Calculations on body-centered cubic V with SCAN yield a volume of 13.3 Å3/atom. Experiment gives V (Im-3m) a volume of 13.89 Å³/atom (diffraction).
Calculations on Ag8Cu7Al (space group P3m1) with PET-OMat-S (machine-learned potential) (remark: without LO-TO splitting) yield a highest optical phonon frequency at Γ of 327 cm-1.
With MACE-MPA-0 (machine-learned potential), we obtain for wurtzite HgTe (lattice fixed to that of CdTe) a bulk modulus B of 36 GPa. In the lab, unstrained HgTe (zincblende, F-43m) shows a bulk modulus of 43 GPa.
With PBE, we obtain for Al4InP3As2 (space group R3m) ((0001)-plane biaxial strain: +0.8%) a volume of 23.2 Å3/atom.
Calculations on Al2AsSb (space group P-4m2) with SCAN yield a computed smallest direct gap of 1.018 eV.
With HSEsol, we obtain for Ti2CaBaO6 (space group Fm-3m) a computed smallest direct gap of 3.281 eV.
Calculations on rock salt LaSb (space group Fm-3m) ((001)-plane biaxial strain: +1%) with vdW-DF2 (remark: without LO-TO splitting) yield a highest optical phonon frequency at Γ of 104 cm-1.
With PBE, we obtain for rock-salt HfC (space group Fm-3m) (remark: without LO-TO splitting) a highest optical phonon frequency at Γ of 426 cm-1.
Calculations on WNbAgO6 (space group R3) with PBE yield a volume of 13.4 Å3/atom.
With PBE, we obtain for In2GaSb3 (space group P3m1) (-1% uniaxial strain along [0001]) a density of states N(E) averaged over approximately EF ± 0.2 eV of 0.032 states/eV per atom, an energy relative to the unstrained structure of 0.743 meV per atom and a tension-positive uniaxial stress of -0.670 GPa.
Calculations on RbNaBi2F8 (space group P2/m) with PBEsol yield an avg. NN distance at the Na site (8 neighbors) of 2.663 Å.
With PBE, we obtain for TiZnTl2S4 (space group C2/m) ([100]–[010] shear strain: +4.5%) a harmonic average of the effective mass of holes over crystal directions of 0.546 m_e, an energy relative to the unstrained structure of 3.066 meV per atom and a shear stress σs of 0.965 GPa.
With PBE, we obtain for CTi3O8 (space group P3m1) a volume of 20.2 Å3/atom.
Calculations on NiMnP (space group P-62m) with PBE yield a net spin moment of 0.79 μB per atom.
Calculations on h-MgO (space group P63/mmc) ((11-20)-plane biaxial strain: -0.8%) with PBE yield a lattice parameter a of 3.504 Å, a cell parameter along the c axis of 4.197 Å, a ρ of 2.975 g/cc, a ⟨dNN⟩ of 2.030 Å, a shortest Mg nearest-neighbour distance of 2.030 Å and a largest Mg–ligand distance in the first coordination shell of 2.098 Å. Experimentally, unstrained MgO (periclase, Fm-3m) has a density of 3.6 g/cm³ (specific gravity).
With PBE, we obtain for W6YP4Cl4 (space group P-1) (-1.6% uniaxial strain parallel to [010]) a largest W–ligand distance in the first coordination shell of 3.069 Å and a mean transverse normal strain of 0.254 %.
With PBE+D3(BJ), we obtain for Pd3Bi2AlI2 (space group I-4m2) (on the lattice of Pd3In2AlI2) a ⟨dNN⟩ of 2.818 Å and an avg. NN distance at the Bi site (10 neighbors) of 3.014 Å.
Calculations on SnGe (space group P63mc) with LAK (remark: doubtful: it includes the strain energy of another functional's geometry) yield a relative energy E_rel (reference: I-4m2 structure) of -389.1 meV per atom.
Calculations on Hg3S2Te (space group C2) with GW (G0W0@PBE) yield a computed bandgap energy of 1.17 eV.
With MACE-MPA-0 (machine-learned potential), we obtain for Ge3Si (space group P3m1) ((0001)-plane biaxial strain: +1.2%) a lowest q = 0 optical phonon frequency ν_opt (minus sign if imaginary) of 62.04 cm-1.
With PW91, we obtain for PbAl2SrO6 (space group P4/mmm) a volume of 11.2 Å3/atom.
With RPBE, we obtain for HfZrO4 (space group P21212) an enthalpy of formation of -3.32 eV per atom.
Calculations on Co3Mn (space group Pm-3m) (lattice fixed to that of MnZn3) with PBEsol (remark: without LO-TO splitting) yield a highest optical phonon frequency at Γ of 225 cm-1.
Calculations on Sn3Ge5 (space group Cm) ([010]–[100] shear strain: +4.5%) with r2SCAN yield a ⟨dNN⟩ of 2.557 Å, a shortest Sn nearest-neighbour distance of 2.597 Å and a largest Sn–ligand distance in the first coordination shell of 2.737 Å.